First-principles data

| Formula | Symmetry | System | Theory | Average volume per atom [Å³ per atom] | experiment |
|---|---|---|---|---|---|
| Na2O | Pn-3m | at 2 GPa | r2SCAN+D3(BJ) | 19 | Na2O (Fm-3m) at ambient pressure: volume 14.25 Å³/atom (diffraction) |